DFT results

Task: estimate the r²SCAN result for ordered Sn0.5Ge0.125Si0.375 in Pmm2.
Answer: lattice constant a 4.242 Å, lattice constant b 4.278 Å, lattice constant c 12.10 Å, density 4.777 g/cm³, mean distance to the nearest neighbour 2.571 Å and shortest distance from Sn to its first shell of neighbours 2.600 Å

Task: estimate the PBEsol result for Ni3CoSi8 in Cmmm.
Answer: lattice constant a 7.571 Å, lattice constant b 10.70 Å, lattice constant c 3.790 Å, density 4.974 g/cm³, mean distance to the nearest neighbour 2.301 Å and shortest distance from Ni to its first shell of neighbours 2.312 Å

Task: estimate the PBE+U result for CrBi2O5 in Cmc2_1.
Answer: lattice constant a 15.74 Å, lattice constant b 5.630 Å and lattice constant c 5.506 Å

Q: What does PBEsol give for 2H-CuInO2 in P63/mmc (-2% biaxial strain in the (0001) plane)?
A: The lattice constant a is 3.234 Å, the lattice constant c is 11.73 Å, the density is 6.577 g/cm³, the mean distance to the nearest neighbour is 1.921 Å, the shortest distance from Cu to its first shell of neighbours is 1.840 Å and the longest distance from Cu to its first shell of neighbours is 1.840 Å.

Q: What does PBEsol give for ordered Ge0.25Si0.75 in Pmn2_1 (+3% (010) biaxial strain)?
A: The lattice constant a is 3.998 Å, the lattice constant b is 7.660 Å, the lattice constant c is 5.647 Å, the density is 3.013 g/cm³, the mean distance to the nearest neighbour is 2.381 Å and the shortest distance from Ge to its first shell of neighbours is 2.417 Å.

Experiment gives HfC (NaCl type, Fm-3m) a density of 12.67 g/cm³ (X-ray density).
Task: estimate the PBEsol result for HfC in R3m.
Answer: lattice constant a 3.600 Å, lattice constant c 90.72 Å, density 10.25 g/cm³, mean distance to the nearest neighbour 2.148 Å, shortest distance from C to its first shell of neighbours 2.120 Å and longest distance from C to its first shell of neighbours 2.182 Å

As measured, WZn3N4 (Pmn21) has a = 6.56, b = 5.681, c = 5.324 Å (synchrotron powder XRD, on the paper's own axes).
Q: What does PBEsol give for cation-ordered wurtzite WZn3N4?
A: The lattice constant a is 6.496 Å, the lattice constant b is 5.620 Å, the lattice constant c is 5.306 Å, the density is 7.475 g/cm³, the mean distance to the nearest neighbour is 1.929 Å and the shortest distance from W to its first shell of neighbours is 1.866 Å.

Q: What does PBEsol give for TaAl2 in P6222?
A: The lattice constant a is 4.973 Å, the lattice constant c is 6.921 Å, the density is 7.893 g/cm³, the mean distance to the nearest neighbour is 2.705 Å, the shortest distance from Ta to its first shell of neighbours is 2.705 Å and the longest distance from Ta to its first shell of neighbours is 2.895 Å.

Experimentally, unstrained Fe4LaP12 (Im-3) has a density of 5.08 g/cm³ (X-ray density, X-ray diffraction). Experimentally, unstrained Fe4LaP12 (filled skutterudite, Im-3) has a = 7.832 Å.
Q: What does PBE give for Fe4LaP12 in Im-3 (-0.8% strain applied along the [111] axis)?
A: The lattice constant a is 7.834 Å, the density is 5.070 g/cm³, the mean distance to the nearest neighbour is 2.296 Å, the shortest distance from P to its first shell of neighbours is 2.248 Å, the longest distance from P to its first shell of neighbours is 2.379 Å and the mean transverse strain is 0.164 %.

Task: estimate the PBEsol result for W3NbSi8 in Cmmm (+2% strain applied along the [010] axis).
Answer: lattice constant a 4.532 Å, lattice constant b 8.061 Å, lattice constant c 9.053 Å, density 8.728 g/cm³, mean distance to the nearest neighbour 2.621 Å and shortest distance from Si to its first shell of neighbours 2.607 Å

Task: estimate the PBEsol result for Mg2AsTe2 in P6_3/mmc (P = 3 GPa).
Answer: lattice constant a 3.875 Å, lattice constant c 17.87 Å, density 5.414 g/cm³, mean distance to the nearest neighbour 2.777 Å, shortest distance from As to its first shell of neighbours 2.687 Å and longest distance from As to its first shell of neighbours 2.687 Å

Task: estimate the PBE result for ZnHgSTe in Pmm2 (-0.8% (001) biaxial strain).
Answer: lattice constant a 4.196 Å, lattice constant b 4.298 Å, lattice constant c 6.170 Å, density 6.353 g/cm³, mean distance to the nearest neighbour 2.533 Å and shortest distance from Te to its first shell of neighbours 2.648 Å

Q: What does PBE+D3(BJ) give for BiSbTe3 in Pmc2_1 (-0.8% (001) biaxial strain)?
A: The lattice constant a is 4.241 Å, the lattice constant b is 12.03 Å, the lattice constant c is 12.65 Å, the density is 7.348 g/cm³, the mean distance to the nearest neighbour is 2.959 Å and the shortest distance from Sb to its first shell of neighbours is 2.866 Å.

Q: What does PBE give for BaGeO2S in P4/mmm (P = 10 GPa)?
A: The lattice constant a is 4.038 Å, the lattice constant c is 4.558 Å, the density is 6.122 g/cm³, the mean distance to the nearest neighbour is 2.238 Å and the mean distance from the Ge site to its 4 nearest neighbours is 2.019 Å.

Task: estimate the PBE result for a sheet of TaS2.
Answer: lattice constant a 3.340 Å, mean distance to the nearest neighbour 2.483 Å and height between the outermost atoms 3.127 Å

Q: What does PBEsol give for Pb2BiTaO6 in Amm2 (+0.5% biaxial strain in the (001) plane)?
A: The lattice constant a is 8.107 Å, the lattice constant b is 6.362 Å, the lattice constant c is 6.460 Å, the density is 8.974 g/cm³, the mean distance to the nearest neighbour is 2.071 Å and the shortest distance from Ta to its first shell of neighbours is 1.849 Å.